HSE06+D3(BJ) predicts that Ti4Te5S3 in Cm, monoclinic has a computed band gap E_g of 0.0 eV.
r²SCAN0 gives Pb2Sn2MgCdSe6 in C2 a computed band gap E_g of 1.4 eV.
r²SCAN+SOC gives RuPd3Ir2Si3 in Amm2 a computed band gap E_g of 0.0 eV.
HSE06+D3 gives C6H3Cl3 in C2/c, monoclinic (-1.6% biaxial strain in the (001) plane) a computed band gap E_g of 4.8 eV.
evGW0@r²SCAN gives C8H10N2O6 in P1 a computed band gap E_g of 6.4 eV.
HSE gives Sn4PtIr3Mn4 in P-43m, cubic (spins parallel) a computed band gap E_g of 0.0 eV.
r²SCAN+rVV10 predicts that C14H14N4O4 in P-1, triclinic (at 2 GPa) has a computed band gap E_g of 1.8 eV.
TASK gives cubic zinc dioxide a computed band gap E_g of 3.4 eV. Experiment gives ZnO2 (Pa-3) a band gap of 4.6 eV (nanostructure, optical absorption).
HSE gives Bi2Sc6SbTe3 in C2/m, monoclinic (-4.5% biaxial strain in the (001) plane, other dimensions held) a computed band gap E_g of 0.0 eV.
GGA-PBEsol predicts that CaYB2O6 in R-3 has a computed band gap E_g of 0.0 eV.
HISS predicts that Y2LaO4 in Cmcm, orthorhombic (+1.5% biaxial strain in the (001) plane) has a computed band gap E_g of 0.0 eV.
TPSSh predicts that AgLiB2S4 in I-4, tetragonal (+2.25% shear strain between [110] and [001]) has a computed band gap E_g of 2.8 eV.
rev-vdW-DF2 predicts that TiZrHf2Se8 in P2, monoclinic has a computed band gap E_g of 0.0 eV.
HSE predicts that Ni9GeSb2 in P4/mmm (-3% uniaxial strain along [001]) has a computed band gap E_g of 0.0 eV.
HSE predicts that HgCd2ZnS4 in I-42m, tetragonal has a computed band gap E_g of 1.9 eV.
HSE gives Cu5NiRu2 in P3m1, trigonal a computed band gap E_g of 0.0 eV.
AM05 predicts that VZrHfN2 in Cm, monoclinic has a computed band gap E_g of 0.0 eV.
HSE gives Zn3Ga2RuLu3 in P-62m, hexagonal a computed band gap E_g of 0.0 eV.
HSE06@PBE gives SnSiGeO6 in P1, triclinic a computed band gap E_g of 4.9 eV.
r²SCAN gives GeSn11 in P31m, trigonal (+4.5% shear strain between [0001] and [1-100]) a computed band gap E_g of 0.0 eV.
HSE predicts that Pb5MgSe2Te4 in P3m1, trigonal has a computed band gap E_g of 1.2 eV.
r²SCAN gives Zr2Co2Li in Immm (-2% uniaxial strain along [010]) a computed band gap E_g of 0.0 eV.
rev-vdW-DF2 gives Zn4Sn4Te3Se5 in Cmm2, orthorhombic (Cmm2 order with 58% unlike pairs) a computed band gap E_g of 0.0 eV.
r²SCAN gives PdMo in Pmma, orthorhombic a computed band gap E_g of 0.0 eV.